First-principles data

MgOsSnTi [F-43m, No. 216] / r2SCAN / formation energy from the elements: -0.25 eV per atom
In2Te3 [Cc] / HSE06 / formation energy from the elements: -0.44 eV per atom [observed: In2Te3 (F-43m): formation enthalpy -47.4 kcal/mol (298 K, combustion calorimetry)]
As₂MgO₆ [P4₂/mnm, No. 136] / PBE / formation energy from the elements: -1.45 eV per atom
ZrPd [Cmcm] / r2SCAN / formation energy from the elements: -0.68 eV per atom [observed: ZrPd (Cm): formation enthalpy -122.6 kJ/mol, or -0.6353 eV/atom (high-temperature mixing calorimetry at 1400 K)]